Calculated properties

Formula; Space group; System; Method; Remark; Cell volume per atom [Å³ per atom]; experiment
Zr2MnIr2NiAl2; Fmm2, No. 42; -; GAM; -; 15.1; -
UPd5Al2; I4/mmm; -; MACE-MPA-0 (machine-learned potential); -; 16.1; -
Co2AlSn2; P-3m1; +2% biaxial strain in the (10-10) plane; BLYP; -; 17.8; -
CuPbF6; P-3; -; GGA-PBEsol; doubtful; 14.6; -
B2 VRu; Pm-3m, No. 221; +2.4% uniaxial strain along [111]; SCAN; -; 13.2; unstrained VRu (Pm-3m): volume = 13.50 Å³/atom (diffraction)
Ga7P2Bi2Sb3; R3m, No. 160; at 8 GPa; r²SCAN; -; 24.3; -
Ni3B2; Immm, No. 71; -1% uniaxial strain along [001]; r²SCAN; -; 8.4; -
NbCu; P4/nmm; -; MS-B86bl; -; 15.1; -